| crystal | space group | case | theory | calculated band gap [eV] | experimental value |
|---|---|---|---|---|---|
| trigonal ordered Mg₀.₂₅Cd₀.₂₅Zn₀.₅O | P3m1, #156 | - | PBEsol | 0.4 | - |
| rhombohedral NaClF₂ | R3̄m, #166 | - | PBEsol | 2.4 | - |
| tetragonal ZrTa₂Ru₃ | P4/mmm, #123 | - | optB88-vdW | 0.0 | - |
| monoclinic ordered Mg₀.₅Cd₀.₅S₀.₂₅Te₀.₇₅ | Cm, #8 | - | TM | 1.5 | - |
| cubic TaRu₂Ti | Fm3̄m, #225 | - | PBEsol | 0.0 | - |
| orthorhombic ordered Mg₀.₅Zn₀.₅S | Pna2₁, #33 | - | r2SCAN | 3.5 | - |
| ReB3 | R-3m | - | r2SCAN | 0.0 | - |
| Be2Si2BiSb3 | C2 | - | HSE06 | 0.9 | - |
| rhombohedral NaZnCl₃ | R3̄, #148 | on the lattice of NaMnCl3 | HSE06 | 5.4 | - |
| hexagonal V₂GeN | P6₃/mmc, #194 | - | PBEsol | 0.0 | band gap = 0 eV (metallic, no gap) |
| triclinic SrCuAgSiSSe₃ | P1, #1 | on the lattice of SrCuAgGeSSe3 | HSE06 | 1.7 | - |
| cubic ordered Si₀.₇₅Sn₀.₂₅ | Pm3̄m, #221 | - | HSE06 | 0.0 | - |
| rhombohedral ordered Sn₀.₆Si₀.₄ | R3̄m, #166 | - | r2SCAN | 0.0 | - |
| Sb3Se2 | R-3m | -3.6% biaxial strain in the (0001) plane, other dimensions held | PBEsol | 0.0 | - |
| cubic Zn₄SO₃ | P4̄3m, #215 | - | r2SCAN | 0.9 | - |
| rhombohedral SnZn₄Se₂Te₃ | R3m, #160 | - | HSE06 | 0.0 | - |